When the neutral O_i defect in SrLaPt2P2 (P6_3/mmc, #194) (calculated in a cell of 36 atoms) is calculated with rev-vdW-DF2, the D(E) averaged from about 0.4 eV below to about 0.4 eV above EF is 0.329 states/eV per atom.

When the neutral v_S defect in LaYSeS (R3m, #160) (28-atom simulation cell, with respect to the elemental phases) is calculated with PET-OMat-S (machine-learned potential), the E_form is 4.6 eV.

We ran GGA-PBEsol on the Ge_In defect (site 2 of 2) in Ca9In3O2 (P-3m1, #164) (on 1 of 6 sublattice sites) and found that its ΔE_sub is -0.5 eV.

When Ba3CaSe4 (P4/mmm) is calculated with MS0, the computed largest spacing between adjacent energy levels near the Fermi level is 2.458 eV and the computed HOMO-LUMO energy gap ΔEHL is 2.458 eV.

We ran HSE06 hybrid DFT on the Zn_Au defect in LiAuP2 (Cc, #9) (on 1 of 10 sublattice sites) and found that its ΔE_sub is 0.8 eV.

When Hf4Zr3TiO4 (Cm, #8) is calculated with MACE-MPA-0 (machine-learned potential), the cell volume per atom is 15 Å³ per atom.

We ran HSEsol on the neutral v_B defect (site 1 of 2) in YbAl3B4O12 (R32, #155) (calculated in a cell of 40 atoms) (remark: 4f levels left out; 4f moments left out) and found that its computed largest spacing between adjacent energy levels near the Fermi level is 4.429 eV, its computed HOMO-LUMO energy gap ΔEHL is 1.486 eV, its total spin magnetic moment of the cell is 3 μB and its largest on-site spin moment is 0.815 μB.

We ran GGA-PBEsol on La3Li3Sb4 (I-43d, #220) and found that its cell volume per atom is 24 Å³ per atom.

When Rh2Zn4GeSi (P-6m2, #187) is calculated with GGA-PBEsol (remark: without LO-TO splitting), the top zone-centre optical mode is 366 cm⁻¹.

We ran HSE06 hybrid DFT on the neutral S_i defect in FeIn2S4 (I-42m, #121) (calculated in a cell of 35 atoms) and found that its computed HOMO-LUMO energy gap ΔEHL is 1.335 eV, its total spin magnetic moment of the cell is 20 μB and its largest on-site spin moment is 3.500 μB.

We ran HSE06 hybrid DFT on the Mn_Ni defect in Ti4NiC2 (Cmcm, #63) (on 1 of 6 sublattice sites) and found that its D(E) averaged from about 0.4 eV below to about 0.4 eV above EF is 0.359 states/eV per atom.

We ran r²SCAN+SOC on Ag11CuSn3Sb (Pmm2, #25) and found that its D(E) averaged from about 0.4 eV below to about 0.4 eV above EF is 0.255 states/eV per atom.

We ran GGA-PBEsol on the S_O defect in La4Cu2O (I4/mmm, #139) (on 1 of 5 sublattice sites) and found that its ΔE_sub is 2.9 eV.

We ran GGA-PBEsol on the neutral v_Lu defect (site 4 of 4) in Ca3Lu4O9 (R3, #146) (32-atom simulation cell, with respect to the elemental phases) and found that its E_form is 12.5 eV.

We ran DFT-LDA on an atomically thin sheet of Hf2ZrSe4Te2 (Cm, #8) (number of layers: 1) and found that its D(E) averaged from about 0.2 eV below to about 0.2 eV above EF is 0.165 states/eV per atom.

We ran GGA-PBEsol on TaPt2Si3 (Pmc2_1, #26) and found that its computed VBM–CBM gap is 0.0 eV.

We ran r2SCAN meta-GGA on a (010) slab of TaTe2Br2 (C2/m, #12) (12.5 Å thick layer) and found that its workfunction is 5.7 eV.

We ran LC-ωPBE on SrB2PtO6 (R-3) and found that its computed largest spacing between adjacent energy levels near the Fermi level is 9.859 eV and its computed HOMO-LUMO energy gap ΔEHL is 9.859 eV.

We ran r²SCAN+D3(BJ) on the neutral v_Au defect (site 1 of 2) in AuGaTe2 (P1, #1) (32-atom simulation cell, with respect to the elemental phases) and found that its E_form is 0.5 eV.

We ran GGA-PBEsol on Mg substituting for Ti in Ag2Ti2HfS6 (P-31m) (16.7% Mg) and found that its D(E) averaged from about 0.4 eV below to about 0.4 eV above EF is 0.453 states/eV per atom.

When the Sn_Zr defect (8-fold site) in Zr5Ge3 (P6_3/mcm, #193) (on 1 of 20 sublattice sites) is calculated with r2SCAN meta-GGA, the ΔE_sub is 2.4 eV.

When the (001) surface of Sr2Pd2In3 (C2/m) (13.9 Å film) is calculated with GGA-PBEsol, the D(E) averaged from about 0.2 eV below to about 0.2 eV above EF is 0.596 states/eV per atom.

When the (001) surface of Sn5SSe4 (I4/mmm) (14.8 Å film) is calculated with GGA-PBEsol, the workfunction is 4.0 eV.

We ran r2SCAN meta-GGA on the (110) surface of VPd (P4/mmm) (7.5 Å film) and found that its magnetic moment per atom is 1.3 Bohr magnetons per atom.

When CaPtAl (Pnma, #62) is calculated with GGA-PBEsol, the cell volume per atom is 20 Å³ per atom. In the lab, it shows a volume of 19.82 Å³/atom (293 K, diffraction).

When Zr6MnSnPb (P-6, #174) is calculated with HSE06 hybrid DFT, the D(E) averaged from about 0.4 eV below to about 0.4 eV above EF is 0.747 states/eV per atom, the highest zone-center phonon frequency of the computed cell is 203.4 cm⁻¹ and the alloy formation enthalpy from the P-62m parent compounds Zr6MnSn2 and Zr6MnPb2 is -0.241 meV per atom.

When an atomically thin sheet of Ge3S2I2 (C2/m, #12) (number of layers: 1) is calculated with rVV10 (remark: doubtful), the harmonic mean of the directional hole effective masses is 0.173 mₑ.

We ran HSE06 hybrid DFT on a (010) slab of Mg2AgInS4 (Cm, #8) (8.1 Å thick layer) and found that its specific surface energy is 0.5 J m-2.

We ran GGA-PBEsol on the neutral Rh_Ta defect in TaRu2Rh (P4/mmm, #123) (calculated in a cell of 32 atoms) and found that its D(E) averaged from about 0.4 eV below to about 0.4 eV above EF is 0.942 states/eV per atom.

When ZrMnPt2 (I4/mmm) is calculated with mBEEF, the magnetic moment per atom is 1.1 Bohr magnetons per atom.

We ran HSE06 hybrid DFT on the O_N defect (site 3 of 4) in In6N4PAs (P3m1, #156) (on 1 of 12 sublattice sites) (remark: doubtful) and found that its total spin magnetic moment of the cell is 0.500 μB and its largest on-site spin moment is 0.107 μB.

We ran r²SCAN+D4 on a (010) slab of CsI2Br (Pnma, #62) (13.1 Å thick layer) and found that its computed VBM–CBM gap is 2.2 eV.